Relaxed structures from a DFT study of ZnSe (F-43m) with Sb on 3.12% of the Se sites (6.9×10²⁰ cm⁻³); periodic array of neutral dopants, at the undoped r2SCAN lattice

They can include metastable forms, forms that only their symmetry keeps from distorting, and reference structures, such as a clean host or a free molecule. Many lattices were held, and may come from another functional.

A doped cell (1 Sb, 31 Se and 32 Zn atoms, net moment 0.9 μB), relaxed in r2SCAN on the undoped crystal's lattice:
64
Lattice="11.333 0 0 0 11.333 0 0 0 11.333" pbc="T T T"
Zn 5.666 5.667 0
Zn 2.834 8.499 0
Se 1.446 1.414 1.388
Se 7.054 1.419 1.388
Se 4.25 4.253 1.414
Se 9.914 4.279 1.388
Se 1.42 7.083 1.414
Se 7.08 7.083 1.414
Se 4.25 9.913 1.414
Se 9.919 9.887 1.388
Zn 2.835 0 2.833
Zn 5.665 2.833 2.833
Zn 0.06 2.893 2.774
Zn 2.846 5.679 2.827
Zn 8.5 5.668 2.833
Zn 0 8.498 2.833
Zn 5.654 8.487 2.827
Zn 8.44 11.273 2.774
Se 4.25 1.417 4.25
Sb 9.916 1.417 4.25
Se 7.054 4.279 4.247
Se 4.25 7.083 4.25
Se 9.916 7.083 4.25
Se 1.446 9.887 4.247
Se 1.446 4.279 4.253
Se 7.054 9.887 4.253
Zn 5.665 0 5.667
Zn 2.835 2.833 5.667
Zn 8.44 2.893 5.726
Zn 0 5.668 5.667
Zn 5.654 5.679 5.673
Zn 2.846 8.487 5.673
Zn 8.5 8.498 5.667
Zn 0.06 11.273 5.726
Se 1.446 1.419 7.112
Se 7.054 1.414 7.112
Se 4.25 4.253 7.086
Se 9.919 4.279 7.112
Se 1.42 7.083 7.086
Se 7.08 7.083 7.086
Se 4.25 9.913 7.086
Se 9.914 9.887 7.112
Zn 8.5 0 8.502
Zn 0 2.833 8.502
Zn 5.654 2.84 8.512
Zn 2.834 5.667 8.5
Zn 8.493 5.679 8.512
Zn 0.007 8.487 8.512
Zn 5.666 8.499 8.5
Zn 2.846 11.327 8.512
Se 4.25 1.417 9.916
Se 9.916 1.417 9.916
Se 1.42 4.253 9.916
Se 7.08 4.253 9.916
Se 4.25 7.083 9.916
Se 9.916 7.083 9.916
Se 1.42 9.913 9.916
Se 7.08 9.913 9.916
Zn 0 0 11.331
Zn 2.846 2.84 11.321
Zn 8.5 2.833 11.331
Zn 0.007 5.679 11.321
Zn 8.493 8.487 11.321
Zn 5.654 11.327 11.321

A doped cell (1 Sb, 31 Se and 32 Zn atoms, net moment 1 μB), relaxed in r2SCAN on the undoped crystal's lattice:
64
Lattice="11.333 0 0 0 11.333 0 0 0 11.333" pbc="T T T"
Zn 11.33 0.003 0.014
Zn 8.501 2.832 0.001
Zn 2.832 8.501 0.001
Se 1.423 1.434 1.41
Se 7.037 1.417 1.369
Se 4.25 4.259 1.41
Se 9.916 4.296 1.369
Se 1.416 7.096 1.418
Se 7.074 7.083 1.41
Se 4.237 9.917 1.418
Se 9.899 9.91 1.41
Zn 2.819 0.003 2.836
Zn 5.653 2.82 2.815
Zn 0.03 2.94 2.804
Zn 2.85 5.692 2.823
Zn 8.513 5.681 2.815
Zn 5.641 8.483 2.823
Zn 11.33 8.514 2.836
Zn 8.393 11.303 2.804
Se 4.247 1.416 4.249
Sb 9.94 1.393 4.226
Se 7.069 4.264 4.223
Se 9.917 7.086 4.249
Se 1.465 4.296 4.251
Se 4.25 7.083 4.254
Se 1.423 9.91 4.267
Se 7.037 9.868 4.251
Zn 2.832 2.832 5.666
Zn 0.018 5.681 5.653
Zn 5.659 5.675 5.668
Zn 2.838 8.495 5.672
Zn 8.501 8.501 5.666
Zn 5.653 11.315 5.653
Zn 8.381 2.952 5.785
Zn 0.03 11.303 5.774
Se 1.465 1.417 7.13
Se 7.069 1.39 7.097
Se 4.258 4.247 7.08
Se 9.943 4.264 7.097
Se 1.423 7.083 7.092
Se 7.086 7.075 7.08
Se 4.25 9.91 7.092
Se 9.916 9.868 7.13
Zn 0.018 2.82 8.514
Zn 5.659 2.835 8.508
Zn 2.842 5.664 8.497
Zn 8.498 5.675 8.508
Zn 0.01 8.483 8.525
Zn 5.669 8.491 8.497
Zn 2.85 11.323 8.525
Zn 8.513 11.315 8.514
Se 4.25 1.421 9.916
Se 9.917 1.416 9.919
Se 7.086 4.247 9.908
Se 1.423 4.259 9.916
Se 4.25 7.083 9.916
Se 9.912 7.083 9.916
Se 1.416 9.917 9.929
Se 7.074 9.91 9.916
Zn 2.838 2.839 11.328
Zn 0.01 5.692 11.316
Zn 5.669 5.664 11.325
Zn 8.494 8.495 11.328
Zn 5.641 11.323 11.316
